Formula, Symmetry, Case, Method, Remark, Computed bandgap [eV], lab value
(11-20)-oriented ordered Mg0.5Zn0.5O surface, #156, film 6.5 angstroms in thickness, HSE, -, 3.86, Mg0.5Zn0.5O (alloy): band gap 4.5 eV (film)
cubic ZrO2, #225, -, HSEsol, -, 4.97, "band gap 5.8 eV (cubic fluorite, indirect)"
HgZnS2, P3m1, "(11-20) surface, 5.9 Å film", GGA-PBE, -, 1.87, -
(11-20)-oriented ordered Ga0.5Al1.5O3 surface, #148, film 7.3 angstroms in thickness, PBE+D3(BJ), -, 3.00, "Ga0.5Al1.5O3 (alloy, R-3c): band gap 7.88 eV (film, XPS energy-loss onset)"
TaVO5, #26, -, GGA-PBEsol, -, 1.50, -
Tl4C2TeS, R3m, -, HSEsol, -, 0.00, -
(100)-oriented NbAs surface, #109, film 8.6 angstroms in thickness, LDA, -, 0.00, "bulk NbAs (I41md): band gap 0 eV (a metal, no gap)"
(101)-oriented BaMn2Sb2 surface, #139, film 8.4 angstroms in thickness, GGA-PBE, not the ground state, 0.00, "bulk BaMn2Sb2 (tetragonal ThCr2Si2-type, I4/mmm): band gap 0.41 eV (four-probe electrical resistivity)"
ordered HfS0.5Se0.5Te, #6, "nanosheet, 1L", PBE+D3(BJ), -, 0.00, -
(11-20)-oriented FeCoNi surface, #156, film 3.8 angstroms in thickness, PW91, -, 0.00, -
galena (PbS), #225, "(110) facet, film 8.3 angstroms in thickness", GGA-PBE, -, 1.28, bulk PbS (Fm-3m): band gap 0.41 eV (bulk)
CuNbO3, C2/m, "(100) surface, 5.1 Å film", GGA-PBE, -, 1.88, bulk CuNbO3 (phase not stated): band gap 2.0 eV (approximate)